Calculated properties

According to r2SCAN, the (010) surface of Ga2NP (Cm) (3.5 Å film) has an ionization energy of 5.9 eV.
According to PBEsol, Fe6Ga (0001) (R-3m) (5.7 Å film) has a magnetic moment of 2.1 μB per atom.
At the PBEsol level, Y2Ge3 (001) (Immm) (4.2 Å film) shows a surface energy of 1.8 J/m².
According to LDA, the (100) surface of KPdH (Cmcm) (13.6 Å film) has an electron affinity of 3.1 eV.
At the GW (G₀W₀@HSE06) level, the neutral Li_Na defect in NaLi2InF6 (R3) (40-atom cell) shows a calculated widest gap near the Fermi level of 10.20 eV and a calculated gap between filled and empty levels of 10.20 eV.
According to r2SCAN, V4CrMn (P4/mmm) has a density of states within about 0.2 eV of the Fermi level of 0.836 states/eV per atom.
At the LDA level, YAgAl (11-20) (P-6m2) (11.4 Å film) (remark: doubtful: it includes the strain energy of another functional's geometry) shows a surface energy of 1.4 J/m².
At the SevenNet-l3i5 (machine-learned potential) level, the neutral Cd_i defect in MgCdZn4O6 (P3) (36-atom cell, from the pure elements) shows a formation energy of 3.5 eV.
At the LDA level, the (0001) surface of Pt2NiCu9 (P-3m1) (18.8 Å film) shows a density of states within about 0.2 eV of the Fermi level of 0.460 states/eV per atom.
According to HSE06, the (001) surface of Ca2AgGaN (P21/m) (7.4 Å film) has a work function of 2.4 eV.
According to r2SCAN, the (100) surface of TaW (P-1) (10.5 Å film) has a density of states within about 0.2 eV of the Fermi level of 0.932 states/eV per atom.
According to HSE06, the Sb_Te defect (next to 4 Hg) in ordered Cd0.2Hg0.8Te (I-4) (1 in 15) has a substitution energy of 1.3 eV.
At the HISS level, Sc3AsSe (P2_1/m) shows a calculated band gap of 0.0 eV.
At the r2SCAN level, ferric oxide (Fe2O3) (R-3c) (remark: doubtful: the run may have ended in a false, metastable or unconverged electronic or spin state) shows a lattice constant a of 4.793 Å, a lattice constant c of 13.14 Å, a density of 6.087 g/cm³, a mean distance to the nearest neighbour of 1.893 Å and a mean distance from Fe to its 6 nearest neighbours of 1.925 Å. Experiment gives it a = 5.042, c = 13.787 Å (295 K, powder XRD) and a density of 5200 kg/m³ (hematite, 293 K).
According to LDA, cobalt (Co) (Fm-3m) has a magnetic moment of 1.5 μB per atom. As measured, Co (Fm-3m) has a saturation moment per atom of 1.7 μB (fcc, bulk phase value).
According to r2SCAN, Hf4NbC2N3 (110) (I4mm) (6.8 Å film) has a mean distance to the nearest neighbour of 2.186 Å, a distance between the film's outermost nuclei of 4.733 Å and a shortest distance between two atoms of 2.089 Å.
At the HSE12 level, the (010) surface of Ga4NP2As (Cm) (3.7 Å film) shows a calculated band gap of 3.4 eV.
According to r2SCAN, AuSn3Sb (001) (P2_1/c) (5.9 Å film) has a mean distance to the nearest neighbour of 2.855 Å, a distance between the film's outermost nuclei of 4.068 Å and a shortest distance between two atoms of 2.751 Å.
At the HSE06 level, the (110) surface of MgCo5Ga4 (P4/mmm) (8.1 Å film) (remark: doubtful) shows a work function of 4.4 eV.
According to r2SCAN, Au4AgSn (010) (C2/m) (13.2 Å film) has a mean distance to the nearest neighbour of 2.851 Å, a distance between the film's outermost nuclei of 11.65 Å and a shortest distance between two atoms of 2.774 Å.
According to PBEsol, the (001) surface of potassium cyanide (KCN) (Pmmn) (5.3 Å film) has a surface energy of 0.3 J/m².
According to r2SCAN, the S_O defect in gahnite (zinc aluminate) (1 in 16) has a lattice constant a of 8.203 Å, a mean distance from the doped site to its 4 nearest neighbours of 2.222 Å and a change in volume per atom of 4.667 %.
According to r²SCAN+D3(BJ), Y2CI2 (P-3m1) has an electron effective mass of 0.47 electron masses.
At the TM level, Mg3CuS2Te2 (C2) (remark: doubtful: it includes the strain energy of another functional's geometry) shows an energy of mixing from Cu2STe and Mg2STe in the I-42d structure of 80.56 meV/atom.